Simulation summary

Cr₅Fe₃ intermetallic (Cmmm), (0 1 0) slab, d_slab = 3.9 Å / r2SCAN meta-GGA / theoretical band gap E_g 0.00 eV
LaGaSe2 (Pmc21), (010) surface, 11.6 Å film / HSE06 hybrid DFT / theoretical band gap E_g 0.86 eV
scandium gold oxide Sc₃AuO₆ (P1̄), (1 0 0) slab, d_slab = 6.4 Å / HSE06 hybrid DFT / theoretical band gap E_g 3.95 eV
lanthanum aluminum oxide LaAlO₃ (Imma) / B3PW91 / theoretical band gap E_g 5.50 eV; vs lab value: LaAlO3 (R-3c): band gap 5.6 eV (single crystal, optical measurement)
Ga3SeS2 (Cm), sheet, 2 layers / HISS / theoretical band gap E_g 3.12 eV
BaMg2AgZn (I4mm), (100) surface, 6.8 Å film / GGA-PBEsol / theoretical band gap E_g 0.00 eV
SeO₂ (Pmc2₁) / r2SCAN+D3(BJ) / theoretical band gap E_g 4.09 eV
SnGe₂SeTe₂ (Cm) / HSE06 hybrid DFT / theoretical band gap E_g 0.45 eV
Sr2OTe (Cmcm) / r2SCAN0 / theoretical band gap E_g 3.23 eV
ordered RuAl₀.₅Ga₁.₅ (C2) / GGA-PBEsol (remark: doubtful: the gap is so narrow that the bands may be crossed or inverted) / theoretical band gap E_g 0.10 eV
W₂SiN (P2) / HSE06 hybrid DFT / theoretical band gap E_g 0.00 eV
barium yttrium gold telluride BaYAuTe₃ (Cmcm) / rMS-RPBEl / theoretical band gap E_g 0.78 eV